Simulation summary

Compound, Space group, Case, Method, Theoretical smallest direct gap [eV], experiment
3C-SiC, F-43m, -, HSE06@PBE, 5.757, "smallest direct gap = 6.0 eV (3C, 298 K)"
ordered SnS0.5Se1.5, "Pm, #6", -, DFT-HSE06, 1.380, -
alpha-O2Pt, "P-3m1, #164", "two-dimensional structure, N = 4 layers", WC, 1.976, -
orthorhombic GeS, "Pnma, #62", "two-dimensional structure, 1 ML", DFT (LDA), 1.650, "bulk GeS (Pnma): smallest direct gap = 1.7 eV (single crystal, 20 K, photoreflectance)"